Simulation summary

Task: estimate the HISS result for monoclinic SnZrO4 (001) [#15] (7.6 Å film).
Answer: theoretical electronic band gap 4.93 eV

Task: estimate the PET-OMAD-S (machine-learned potential) result for orthorhombic Sn2GaIn9 [#47] (remark: doubtful: it relaxed to a cell whose proportions differ from the given one's by over 8%).
Answer: bulk modulus K 43 GPa

Task: estimate the GGA-PBEsol result for a neutral In-on-P antisite (site 3 of 4) in In7P4Sb3 [P1] (28-atom cell, from the pure elements).
Answer: formation energy E_f 1.80 eV

Q: What does GGA-PBEsol give for rhombohedral CoFe6 [#148] (remark: without LO-TO splitting)?
A: The maximum zone-center phonon frequency (no LO-TO splitting) is 306 cm-1.

Q: What does r2SCAN+SOC give for the neutral C interstitial (C_i) in orthorhombic W3VN4 [#25] (32-atom cell)?
A: The density of states within about 0.4 eV of the Fermi energy is 0.423 states/eV per atom.

Task: estimate the r2SCAN+rVV10+SOC result for Pb substituting for Al in Cu2ZnAlSe4 [I-42m] (1 in 4).
Answer: energy of substitution 1.93 eV

Q: What does r2SCAN meta-GGA give for tetragonal Ga4Rh (001) [#114] (9.7 Å film)?
A: The work function is 4.52 eV.

Task: estimate the GGA-PBEsol result for V substituting for Si in Ir3Si [I4/mcm] (1 in 8).
Answer: density of states within about 0.4 eV of the Fermi energy 0.549 states/eV per atom

Task: estimate the HSE06 hybrid DFT result for neutral antisite Te on the Bi sublattice (TeBi) in a sheet of SiBiTe3 (30-atom cell).
Answer: conduction band minimum below the vacuum level 4.01 eV

Task: estimate the HSE06 hybrid DFT result for As substituting for O (5-fold site) in BaAl2O4 [P6322] (1 in 24).
Answer: theoretical largest spacing between adjacent energy levels near the Fermi level 2.656 eV, theoretical electronic gap between occupied and empty levels 0.993 eV, total magnetization of the cell 1 μB and highest spin moment of any atom 0.362 μB
Experimentally, BaAl2O4 (P63) has an optical gap of 6.5 eV (roughly, at 10 K, by ultraviolet excitation spectroscopy, on a powder).

Q: What does r2SCAN meta-GGA give for substitutional Zn on the Ag site (ZnAg) in tetragonal AgAu4 [#87] (25% Zn)?
A: The unit cell dimension a is 6.467 angstrom, the c is 4.147 angstrom, the mean dopant-site bond length (CN = 12) is 2.872 angstrom and the relative variation of the volume per atom is -0.763 %.

Task: estimate the r2SCAN meta-GGA result for rhombohedral InAuPd (11-20) [#166] (6.6 Å film).
Answer: density of states within about 0.2 eV of the Fermi energy 0.315 states/eV per atom

Q: What does r2SCAN meta-GGA give for substitutional Zn on the Bi site (ZnBi) in mullite-type Al4Bi2O9 (1 in 4)?
A: The total magnetization of the cell is 1 μB and the highest spin moment of any atom is 0.165 μB.

Task: estimate the PBEsol+DMFT result for BaYMnS4 [P21/m].
Answer: largest persistent d-electron local moment in the paramagnet 3.616 μB and instantaneous d-shell moment (maximum over sites) 3.778 μB

Task: estimate the HSE06 hybrid DFT result for rhombohedral Hg2CdMgTe4 (11-20) [#160] (4.6 Å film).
Answer: theoretical smallest direct gap 2.454 eV

Q: What does vdW-DF3-opt2 give for the (110) surface of Zr2Pt2AlBi [I-42d] (11.2 Å film) (remark: doubtful: it includes the strain energy of another functional's geometry)?
A: The specific surface energy is 1.79 J/m2.